## triclinic Ti2O(PO4)2 (100) surface (space group P-1, #2), top layer O, then O, from the bulk band edges
DFT (r2SCAN) results
ionization energy: 9.12 eV

## alpha-quartz silica (10-10) surface (space group P3_221, #154), top layer Si, then O, from the bulk band edges
DFT (r2SCAN) results
ionization energy: 10.13 eV
lab value: SiO2 (amorphous): ionisation energy 9.4 eV

## TiO2(B) (space group C2/m), (110) surface, ending in O over O and Ti, from the bulk band edges
DFT (r2SCAN) results
ionization energy: 7.78 eV
lab value: TiO2 (P42/mnm): ionisation energy 8 eV ((110) face)

## orthorhombic potassium barium iron oxide KBaFeO3 (021) surface (space group Cmce, #64), top layer BaFeO2, then K, from the bulk band edges
r²SCAN+U results
ionization energy: 3.66 eV

## monoclinic CaS3O10 (10-1) surface (space group P2_1/c, #14), top layer a half-occupied layer of O, then a half-occupied layer of O, O, S3O2, CaO4, 2 O, CaO4, S3O2, O and 2 O, from the bulk band edges
hybrid DFT (HSE06) results
ionization energy: 9.62 eV

## rhombohedral Ba2ZnTeO6 (0001) surface (space group R-3m, #166), top layer a half-occupied layer of Zn, then Ba, from the bulk band edges
DFT (r2SCAN) results
ionization energy: 4.91 eV

## tetragonal ordered ZnTe0.5Se0.5 (100) surface (space group P-4m2, #115), top layer ZnTe, then ZnSe, from the bulk band edges
r²SCAN+rVV10 results
ionization energy: 5.56 eV

## T-yttrium tantalate (112) surface, top layer O, then 2 O, from the bulk band edges
hybrid DFT (HSE06) results
ionization energy: 8.58 eV